{"compound": "V6Fe7", "space_group": "R-3m", "method": "DFT-r2SCAN", "remark": "doubtful", "magnetic moment per atom [μB per atom]": 0.86}
{"compound": "SrAg2SiS3Se", "space_group": "P1", "method": "DFT-PBEsol", "calculated minimum vertical band gap [eV]": 0.776}
{"compound": "YLiBr4", "space_group": "P2/m", "method": "PET-OMAD-S+D3(BJ) (machine-learned potential)", "isotropic shear modulus μ (Hill approximation) [GPa]": 9.81, "Hill-averaged Young's modulus [GPa]": 25.28, "Voigt-Reuss-Hill Poisson ratio ν_VRH": 0.288}
{"compound": "ZnK2S2", "space_group": "Ibam", "method": "DFT-PBEsol", "calculated energy gap [eV]": 2.71, "measured": "band gap 3.9 eV (powder, diffuse reflectance)"}
{"compound": "FrMnBi", "space_group": "P4/nmm", "system": "on the lattice of FrMnSb", "method": "SCAN0", "magnetic moment per atom [μB per atom]": 0.00}
{"compound": "SrCoAlO6", "space_group": "P-31c", "system": "on the lattice of SrCoGaO6", "method": "DFT-r2SCAN", "remark": "doubtful: two programs disagree under PBEsol", "magnetic moment per atom [μB per atom]": 0.44}
{"compound": "Sr2TeI2", "space_group": "R-3m", "method": "rVV10", "incompressibility [GPa]": 19}
{"compound": "Sr2SnO4", "space_group": "Cmce", "method": "B3PW91", "calculated energy gap [eV]": 4.87, "measured": "optical gap 4.6 eV (roughly, at an unstated temperature, by optical absorption)"}
{"compound": "CrGaInScO6", "space_group": "R3", "method": "DFT-HSE06", "calculated energy gap [eV]": 3.95}
{"compound": "Rb2SbSeCl5", "space_group": "I4mm", "system": "[110]–[001] shear strain: +1.12%", "method": "BEEF-vdW", "strain-induced change in total energy [meV atom⁻¹]": 0.095, "shear stress [GPa]": 0.081}
{"compound": "Cr2Sc2CSi2", "space_group": "C2/m", "system": "uniaxial [001] strain of +3%", "method": "SevenNet-l3i5 (machine-learned potential)", "remark": "doubtful: it relaxed to a cell whose proportions differ from the given one's by over 8%", "V/N [Å³ per atom]": 14.1}
{"compound": "chalcopyrite cadmium tin arsenide", "system": "uniaxial [100] strain of +2%", "method": "DFT-PBEsol", "V/N [Å³ per atom]": 28.2}
{"compound": "PtCaN", "space_group": "P4_2/mmc", "method": "DFT-r2SCAN", "incompressibility [GPa]": 117}
{"compound": "RhV", "space_group": "Pmma", "system": "lattice parameters set to NbRh values", "method": "DFT (LDA)", "magnetic moment per atom [μB per atom]": 0.00}
{"compound": "In6GaAs6Sb", "space_group": "R3m", "method": "PET-OMAD-S (machine-learned potential)", "remark": "without LO-TO splitting", "highest Γ-point phonon frequency [cm-1]": 224}
{"compound": "In2Cu3Sb", "space_group": "P4/mmm", "method": "PET-OMAD-S (machine-learned potential)", "remark": "doubtful: it relaxed to a cell whose proportions differ from the given one's by over 8%", "elastic stiffness c11 [GPa]": 85.52, "elastic stiffness c12 [GPa]": 85.11, "elastic stiffness c13 [GPa]": 81.74, "elastic stiffness c33 [GPa]": 84.32, "elastic stiffness c44 [GPa]": -1.34}
{"compound": "Sc4TeSe5", "space_group": "C2", "system": "uniaxial strain ∥ [100]: +3.6%, transverse dimensions constant", "method": "DFT (LDA)", "calculated energy gap [eV]": 0.84}
{"compound": "ZrHfS2Te2", "system": "nanosheet, uniaxially strained in-plane by +1.5%, normal to a shortest lattice vector", "method": "DFT-PBEsol", "lowest optical phonon frequency at Γ (imaginary shown as negative) [cm-1]": 54.80}
{"compound": "L12 AgPt3", "method": "DFT-PBEsol", "E_f [eV per atom]": 0.03}
{"compound": "Ag3CuRu2", "space_group": "Amm2", "system": "-0.75% biaxial strain in the (001) plane", "method": "CHGNet 0.3.0 (machine-learned potential)", "V/N [Å³ per atom]": 15.8}
{"compound": "AgMnInTe3", "space_group": "Cm", "system": "spins up-up-down", "method": "DFT (LDA)", "magnetic moment per atom [μB per atom]": 0.28}
{"compound": "In4Si3GeO14", "space_group": "R-3m", "method": "evGW@r2SCAN", "calculated energy gap [eV]": 4.15}
{"compound": "Zn2SnGeO6", "space_group": "R3", "method": "TASK", "average electron effective mass [mₑ]": 0.26}
{"compound": "Sr2Pd2Ag", "space_group": "C2/c", "method": "MACE-MPA-0 (machine-learned potential)", "isotropic shear modulus μ (Hill approximation) [GPa]": 20.12, "Hill-averaged Young's modulus [GPa]": 52.68, "Voigt-Reuss-Hill Poisson ratio ν_VRH": 0.309, "polycrystalline longitudinal elastic wave velocity vl [km/s]": 3.348, "transverse sound velocity vt of the polycrystalline aggregate [km/s]": 1.759, "Debye temperature derived from elastic moduli [K]": 199.4}
{"compound": "Os4MnV5", "space_group": "P4/mmm", "method": "DFT-HSE06", "calculated energy gap [eV]": 0.00}
{"compound": "AuHg2GaS4", "space_group": "I-42m", "method": "DFT-PBEsol", "density ρ [g/cm^3]": 7.089, "mean nearest-neighbour (NN) spacing [Å]": 2.398, "lattice parameter along the a axis [Å]": 5.731, "unit-cell parameter c [Å]": 11.36, "average of the 4 shortest interatomic distances from the Au site [Å]": 2.489}
{"compound": "MgBa2Se2F2", "space_group": "P-4m2", "method": "HSE12", "calculated energy gap [eV]": 3.95}
{"compound": "CoIr2Mo", "space_group": "Cmcm", "method": "DFT-r2SCAN", "remark": "doubtful: it includes the strain energy of another functional's geometry", "E_f [eV per atom]": -0.20}
{"compound": "AgPd2Zn", "space_group": "P4/mmm", "system": "started as Cmmm", "method": "DFT-r2SCAN", "calculated energy gap [eV]": 0.00}
{"compound": "Pt4Fe2MoCu", "space_group": "P4/mmm", "method": "DFT-HSE06", "V/N [Å³ per atom]": 14.2}
{"compound": "Pd6MnAl", "space_group": "P4/mmm", "method": "MACE-MPA-0 (machine-learned potential)", "isotropic shear modulus μ (Hill approximation) [GPa]": 48.79, "Hill-averaged Young's modulus [GPa]": 131.5, "elastic stiffness c11 [GPa]": 241.3, "elastic stiffness c12 [GPa]": 67.77, "elastic stiffness c13 [GPa]": 123.3, "elastic stiffness c33 [GPa]": 182.3}
{"compound": "MgPb3O", "space_group": "Pm-3m", "method": "DFT-HSE06", "remark": "without LO-TO splitting", "highest Γ-point phonon frequency [cm-1]": 107}